| Formula | Symmetry | Case | Functional | Remark | Result | experiment |
|---|---|---|---|---|---|---|
| tetragonal Ta5Mo4Pt(101) slab | P4/mmm | slab thickness = 12.6 Å | optB88-vdW | doubtful: the cells may differ in a second way, such as a distortion that only some of them made, so their differences needn't come from the stated change | work function 4.1 eV | - |
| AgBrCl | - | neutral vacant bromine site in a sheet, 36-atom simulation cell | r2SCAN meta-GGA | - | height between the outermost atoms 3.269 Å; mean outward shift of the defect site's first shell of neighbours 0.253 Å; largest shift of a host atom 0.361 Å | - |
| monoclinic SrCa3Pd4Cu2Ge6 | Cm | - | rev-vdW-DF2 | - | calculated band gap 0.0 eV | - |
| monoclinic Cu3V2O8 | P2_1/c | - | r2SCAN meta-GGA | not the ground state | lattice constant a 6.224 Å; lattice constant b 7.937 Å; lattice constant c 6.437 Å; β of the conventional cell 110.3 ° | a = 6.253, b = 8.002, c = 6.377 Å (powder X-ray diffraction, on the paper's own axes) |
| trigonal YSiTe3 | P-31m | antimony substitutional on tellurium, sublattice concentration 1/18 | TASK | - | net spin moment of the cell 0.998 μB; largest spin moment on one atom 0.318 μB | - |
| hexagonal WAl5 | P6_322 | barium substitutional on tungsten, sublattice concentration 1/8 | vdW-DF3-opt2 | - | density of states within about 0.4 eV of the Fermi level 0.337 states/eV per atom | - |
| tetragonal TiRh | - | - | r2SCAN meta-GGA | - | lattice constant a 2.948 Å; lattice constant c 3.400 Å; density 8.474 g/cm³; mean distance to the nearest neighbour 2.690 Å; mean distance from Ti to its 12 nearest neighbours 2.776 Å | a = 2.951, c = 3.354 Å (diffraction); TiRh (phase not stated): density 8.31 g/cm³ |
| FeCoPt2 | Pmmm | - | GGA-PBEsol | - | Poisson's ratio (Hill average) 0.303; longitudinal speed of sound in a polycrystal 4.911 km/s; transverse speed of sound in a polycrystal 2.611 km/s; elastic Debye temperature 367.6 K | - |
| trigonal TaPt4Se7Te3 | P3m1 | bromine substitutional on selenium (site 5 of 7), sublattice concentration 1/21 | GGA-PBEsol | - | density of states within about 0.4 eV of the Fermi level 0.405 states/eV per atom | - |
| spinel Ni2GeO4 | - | phosphorus substitutional on oxygen, sublattice concentration 1/32 | DFT-LDA | - | net spin moment of the cell 29 μB; largest spin moment on one atom 1.516 μB | - |
| monoclinic MgAg2SiSSe3(010) slab | Cm | slab thickness = 8.1 Å | HSE06 hybrid DFT | - | ionization potential 6.3 eV | - |
| CuZnCdInS4 | I-4 | - | PET-OMat-S (machine-learned potential) | - | transverse speed of sound in a polycrystal 2.363 km/s; elastic Debye temperature 279.9 K | - |
| paramontroseite VO2 | Pnma | H substituting for O (site 1 of 2), 1 in 16 | r2SCAN meta-GGA | - | density of states within about 0.4 eV of the Fermi level 0.411 states/eV per atom; spin polarisation near the Fermi level 99.95 %; net spin moment of the cell 9 μB; largest spin moment on one atom 1.064 μB | - |
| monoclinic MgRuO4(001) slab | P2/c | slab thickness = 12.6 Å | HSE03 | doubtful: it includes the strain energy of another functional's geometry | surface energy 0.7 J/m² | - |
| cubic SnSSe | F-43m | - | HSE06 hybrid DFT | - | calculated widest gap near the Fermi level 1.411 eV; calculated gap between filled and empty levels 1.411 eV | SnSSe (alloy, P-3m1): band gap 1.59 eV (nanostructure, diffuse reflectance) |
| trigonal Ba2MgF6(10-10) slab | P-3m1 | slab thickness = 9.9 Å | HSE12+SOC | doubtful: it includes the strain energy of another functional's geometry | surface energy 0.6 J/m² | - |
| tetragonal Ti6C2O(001) slab | P4_2/mnm | slab thickness = 18.3 Å | HSE06 hybrid DFT | - | calculated band gap 0.0 eV | - |
| tetragonal Ta4PtNi | P4/mcc | - | r2SCAN+rVV10 | - | volume 16 Å³ per atom | - |
| tetragonal InGaAl2Sb4 | P-42m | neutral antimony self-interstitial, 32-atom simulation cell | HISS | - | density of states within about 0.4 eV of the Fermi level 0.337 states/eV per atom | - |
| tetragonal Sc4SiSe3 | I4/mmm | neutral vacant selenium site (site 2 of 2), 32-atom simulation cell | HSE06 hybrid DFT | - | density of states within about 0.4 eV of the Fermi level 0.342 states/eV per atom | - |
| tetragonal ScPd2Ag | P4/mmm | neutral palladium antisite on the silver site, 32-atom simulation cell | optPBE-vdW | - | density of states within about 0.4 eV of the Fermi level 0.184 states/eV per atom | - |
| trigonal CaMgZn2Al2 | P-3m1 | mercury substitutional on zinc, sublattice concentration 1/12 | mBEEF | doubtful: it includes the strain energy of another functional's geometry | substitution energy -0.4 eV | - |
| rhombohedral Ta6Al7(10-11) slab | R-3m | slab thickness = 4.4 Å | r2SCAN meta-GGA | - | surface energy 2.2 J/m² | - |
| cubic MgScZnIn(110) slab | F-43m | slab thickness = 12.0 Å | r2SCAN meta-GGA | - | mean distance to the nearest neighbour 2.912 Å; distance between the film's outermost nuclei 10.36 Å; shortest distance between two atoms 2.839 Å | - |
| tetragonal Nb5Cr4Fe(110) slab | P4/mmm | slab thickness = 6.5 Å | HSE06 hybrid DFT | - | density of states within about 0.2 eV of the Fermi level 0.545 states/eV per atom; spin polarisation near the Fermi level -16.12 %; largest spin moment on one atom 3.263 μB | - |
| tetragonal Zr2PdZn2(101) slab | P4/mbm | slab thickness = 10.0 Å | HSE06 hybrid DFT | - | density of states within about 0.2 eV of the Fermi level 0.562 states/eV per atom | - |
| orthorhombic CaAg2TeSe4(110) slab | Imma | slab thickness = 8.5 Å | HSE06 hybrid DFT | - | ionization potential 5.1 eV | - |
| Mn7Fe | Fm-3m | Co substituting for Mn (next to 12 Mn), 1 in 28 | r2SCAN meta-GGA | doubtful | density of states within about 0.4 eV of the Fermi level 1.121 states/eV per atom | - |
| orthorhombic HgZn3Te4 | Pmm2 | arsenic substitutional on tellurium (next to 2 Hg and 2 Zn), sublattice concentration 1/16 | HSE06 hybrid DFT | - | calculated widest gap near the Fermi level 1.353 eV; calculated gap between filled and empty levels 0.000 eV | - |
| rhombohedral CdIn4Sb4S | R3m | - | SevenNet-0 (machine-learned potential) | - | bulk modulus 37 GPa | - |
| monoclinic Ge5Si3C6 | Cm | aluminum substitutional on germanium (site 5 of 5), sublattice concentration 1/20 | GGA-PBEsol | doubtful: it relaxed to a cell whose proportions differ from the given one's by over 8% | substitution energy -0.3 eV | - |
| triclinic Pb3SeTe2 | P-1 | - | GGA-PBEsol | - | calculated widest gap near the Fermi level 0.481 eV; calculated gap between filled and empty levels 0.481 eV | - |